{"formula": "LuSeH", "sg": "P-6m2", "xc": "r2SCAN meta-GGA", "density [g cm⁻³]": 9.121, "average nearest-neighbor distance [angstrom]": 2.401, "unit cell dimension a [angstrom]": 3.738, "c lattice constant [angstrom]": 3.836, "average distance from Se to its 12 nearest neighbors [angstrom]": 2.887, "measured": "a = 3.747 Å"}
{"formula": "Hf2Mo", "sg": "P-3m1", "xc": "DFT (PBEsol)", "density [g cm⁻³]": 13.29, "average nearest-neighbor distance [angstrom]": 2.846, "unit cell dimension a [angstrom]": 4.696, "c lattice constant [angstrom]": 5.927, "average Hf-site bond length (8 nearest neighbors) [angstrom]": 2.921}
{"formula": "Ba2H2BrCl3", "sg": "Pm", "xc": "r2SCAN meta-GGA", "density [g cm⁻³]": 3.679, "average nearest-neighbor distance [angstrom]": 2.481, "unit cell dimension a [angstrom]": 5.243, "length of lattice vector b [angstrom]": 5.333, "c lattice constant [angstrom]": 7.473, "lattice angle β of the conventional cell [deg]": 90.70}
{"formula": "ordered Mg0.5Zn0.5S", "sg": "I-42d", "xc": "r2SCAN meta-GGA", "density [g cm⁻³]": 3.026, "average nearest-neighbor distance [angstrom]": 2.370, "unit cell dimension a [angstrom]": 5.538, "c lattice constant [angstrom]": 11.01, "average distance from S to its 4 nearest neighbors [angstrom]": 2.394}
{"formula": "Mg3CdPd6Si2", "sg": "R3m", "xc": "r2SCAN meta-GGA", "density [g cm⁻³]": 7.579, "average nearest-neighbor distance [angstrom]": 2.563, "unit cell dimension a [angstrom]": 5.446, "c lattice constant [angstrom]": 22.52, "average distance from Mg to its 16 nearest neighbors [angstrom]": 3.066, "average distance from Cd to its 16 nearest neighbors [angstrom]": 3.069}
{"formula": "TiSi5C6", "sg": "P3m1", "xc": "r2SCAN meta-GGA", "density [g cm⁻³]": 3.340, "average nearest-neighbor distance [angstrom]": 1.897, "unit cell dimension a [angstrom]": 3.117, "c lattice constant [angstrom]": 15.38, "average Ti-site bond length (4 nearest neighbors) [angstrom]": 1.994}
{"formula": "TaTi3Si4", "sg": "Pm", "xc": "r2SCAN meta-GGA", "density [g cm⁻³]": 6.130, "average nearest-neighbor distance [angstrom]": 2.478, "unit cell dimension a [angstrom]": 4.994, "length of lattice vector b [angstrom]": 3.657, "c lattice constant [angstrom]": 6.480, "lattice angle β of the conventional cell [deg]": 90.08}
{"formula": "Ba3Mg3Pd3Zn2Cd", "sg": "Cm", "xc": "r2SCAN meta-GGA", "density [g cm⁻³]": 5.340, "average nearest-neighbor distance [angstrom]": 2.810, "unit cell dimension a [angstrom]": 8.122, "length of lattice vector b [angstrom]": 14.07, "c lattice constant [angstrom]": 6.303, "lattice angle β of the conventional cell [deg]": 115.3}